| Crystal | Symmetry | Case | Method | Result | experiment |
|---|---|---|---|---|---|
| Rb11La8Ta12O47(OH) | P1 | - | hybrid DFT (HSE06) | computed minimum direct energy gap 5.96 eV; computed band gap with SOC 5.92 eV; density ρ 5.52 g cm⁻³; energy relative to competing phases 54 meV per atom | - |
| tetragonal ZrYNaSbBr | I4/mmm | - | DFT (r2SCAN) | density ρ 5.05 g cm⁻³; energy relative to competing phases 112 meV per atom; Fermi-level density of states 0.47 per eV per atom | - |
| orthorhombic Bi₂Ir₃Fe₄Ti₉ | Imm2 | - | DFT (r2SCAN) | maximum local moment m_max 2.99 μB; net magnetization 0.00 T; magnitude of the spin polarisation P at the Fermi energy 0.00 % | - |
| YGaF6 | R-3 | - | DFT (r2SCAN) | magnetic moment per atom 0.0 Bohr magnetons per atom | - |
| tetragonal SnZn₂SiP₄ | I4̄ | - | DFT (r2SCAN) | minimum directional electron effective mass 0.39 m0; m*e along the heaviest axis 0.59 m0; vertical energy gap from the conduction band edge to the next band up 0.30 eV; minimum energy separation to the next conduction band for states near the CBM 0.20 eV; splitting between the spin-up and spin-down conduction band minima 0.00 eV; hole effective mass in the lightest direction 0.45 m0 | - |
| β-InSe | - | start: HSE06 | G0W0 from HSE06 | minimum direct energy gap Eg from HSE06-based G₀W₀ 1.23 eV; G0W0 offset of the lowest direct gap above the band gap (HSE06 starting point) 0.00 eV | band gap = 1.34 eV (as the energy of the lowest free exciton, at 17 K, by optical absorption, on a single crystal) |
| orthorhombic VMg₂BiO₆ | Cmcm | - | r2SCAN+rVV10 | volume per atom 13 A^3/atom | - |
| monoclinic V₄Ba₁₂O₁₉ | C2/m | neutral v_O | DFT (r2SCAN) | ΔM_tot per vacancy -2 μB | - |